When K2NbSbO6 (Fm-3m) is calculated with HSE06, the calculated band gap is 4.0 eV.
When alpha-Mg3Sb2 is calculated with r²SCAN+rVV10, the volume is 26 Å³ per atom. In experiments on it, the volume is 26.18 Å³/atom (diffraction).
We ran r2SCAN on Th3Ni3Sb4 (I-43d) and found that its magnetic moment is 0.0 μB per atom.
When Ba2Cu3Ag14(10-11) (R-3m) is calculated with RPBE, the adsorption energy of whole CO2 in RPBE is -0.21 eV.